## intermetallic MgCo<sub>3</sub>Al<sub>2</sub> (space group P4/mmm, #123)
DFT (r2SCAN) results
mean Bader atomic volume of magnesium: 5.1 Å3
mean Bader atomic volume of cobalt: 18.8 Å3
mean Bader atomic volume of aluminum: 5.3 Å3

## C<sub>26</sub>H<sub>31</sub>N<sub>3</sub>O<sub>6</sub> (space group P1, #1)
r2SCAN+rVV10 results
volume per atom: 9.0 A^3/atom

## AuSO<sub>4</sub> (space group Pbca, #61)
r2SCAN+rVV10 results
Au 5d electron count per atom (filled states): 9.1
occupied Au 5d band centre relative to the VBM: -2.63 eV
S 3p electron count per atom (filled states): 1.3
occupied S 3p band centre relative to the VBM: -6.35 eV
O 2p electron count per atom (filled states): 4.8
occupied O 2p band centre relative to the VBM: -3.27 eV

## Ca<sub>3</sub>Cu<sub>2</sub>Ge<sub>3</sub> (calcium copper germanide) (space group Cmcm, #63)
DFT (r2SCAN) results
ρλ product along the least favorable axis: 39.9 ×10⁻¹⁶ Ω m²

## Y<sub>5</sub>SbSe<sub>4</sub> (space group Immm, #71)
r2SCAN+rVV10 results
bandwidth of hyperbolic dispersion: 0.00 eV
⟨ε<sub>2</sub>^inter⟩ (800–2500 nm): 5.9

## AuInCrTe3 (space group Cmcm)
r2SCAN+rVV10 results
volume per atom: 26.1 A^3/atom

## MnCrTi<sub>3</sub>(PO<sub>4</sub>)<sub>6</sub> (space group P1, #1)
r2SCAN+U results
energy separation between the spin-up and spin-down valence band maxima: 0.16 eV
CBM offset between the two spin channels: 2.00 eV

## intermetallic Ag<sub>2</sub>Zn<sub>7</sub> (space group Cmcm, #63)
DFT (r2SCAN) results
R at λ = 450 nm: 74 %
R at λ = 550 nm: 68 %
R at λ = 633 nm: 68 %
R at λ = 650 nm: 67 %

## Ag(PF6)2 (space group P-1)
r2SCAN+rVV10 results
C<sub>45</sub>: -5.2 GPa
C<sub>46</sub>: -1.1 GPa
C<sub>56</sub>: -1.2 GPa

## Ni2AlP (space group P21/c)
DFT (r2SCAN) results
⟨ε<sub>2</sub>^inter⟩ (800–2500 nm): 26

## K<sub>5</sub>ReO<sub>6</sub> (potassium rhenium oxide) (space group C2/m, #12)
hybrid DFT (HSE06) results
calculated band gap E<sub>g</sub>: 3.82 eV

## BaPb(CO<sub>3</sub>)<sub>2</sub> (space group C2/c, #15)
DFT (r2SCAN) results
enthalpy of formation: -1.95 eV per atom

## Ag<sub>3</sub>In<sub>2</sub>SbSe<sub>6</sub> (space group P-3m1, #164)
hybrid DFT (HSE06) results
calculated SOC-corrected band gap: 0.00 eV

## intermetallic ScMg<sub>5</sub> (space group Cmmm, #65)
DFT (r2SCAN) results
remark: metallic, and in good metals electrons carry most of the heat
K/μ: 2.46
P-wave velocity V<sub>P</sub>: 5.73 km/s
shear sound velocity: 2.94 km/s
Debye-averaged speed of sound: 3.30 km/s
characteristic Debye temperature Θ: 346 K
minimum phonon thermal conductivity: 0.80 W/m-K

## Ni5GeSe2 (space group I4/mmm)
r2SCAN+rVV10 results
DOS(E<sub>F</sub>): 0.43 per eV per atom

## SrCu<sub>2</sub>As<sub>2</sub> (strontium copper arsenide) (space group P4/nmm, #129)
DFT (r2SCAN) results
remark: metallic, and in good metals electrons carry most of the heat
K/μ: 2.14
P-wave velocity V<sub>P</sub>: 4.54 km/s
shear sound velocity: 2.44 km/s
Debye-averaged speed of sound: 2.72 km/s
characteristic Debye temperature Θ: 306 K
minimum phonon thermal conductivity: 0.75 W/m-K
experimental value: SrCu2As2 (ThCr2Si2-type tetragonal, I4/mmm): Debye temperature = 274 K (single crystal, calorimetric, low-temperature heat capacity)

## Ag2MnGeS4 (space group Pna21)
DFT (r2SCAN) results
m<sub>e</sub>* along b: 0.28 m_e
electron mass parallel to the c-axis: 0.30 m_e
a-axis electron effective mass: 0.34 m_e

## YRuGe (yttrium ruthenium germanide) (space group I4/mmm, #139)
DFT (r2SCAN) results
volume-normalized absorption cross section of a small nanosphere in water (400–700 nm): 13 μm²/μm³
volume-normalized absorption cross section of a small nanosphere in water (700–1350 nm): 4.0 μm²/μm³

## PbInBrF<sub>2</sub> (space group P2<sub>1</sub>/m, #11)
r2SCAN+rVV10 results
effective mass of electrons: 0.95 m_e

## K3ScS3 (space group C2/m)
r2SCAN+rVV10 results
volume per atom: 30.3 A^3/atom

## Li<sub>2</sub>RaGeS<sub>4</sub> (space group I-42m, #121)
DFT (r2SCAN) results
hole effective mass m<sub>h</sub>* in the (001) plane: 1.2 m_e
m<sub>h</sub>* along c: 1.4 m_e

## intermetallic Pt<sub>5</sub>Zn<sub>4</sub>Al (space group P4/mmm, #123)
DFT (r2SCAN) results
mean atoms-in-molecules (AIM) charge on Pt: -0.97 e
mean atoms-in-molecules (AIM) charge on Zn: 0.65 e
mean atoms-in-molecules (AIM) charge on Al: 2.24 e

## Rh5Ga6 (space group Immm)
DFT (r2SCAN) results
enthalpy of formation: -0.68 eV per atom

## intermetallic Pd<sub>5</sub>InBi<sub>2</sub> (space group I4/mmm, #139)
DFT (r2SCAN) results
mean Bader atomic volume of palladium: 17.8 Å3
mean Bader atomic volume of indium: 16.2 Å3
mean Bader atomic volume of bismuth: 21.9 Å3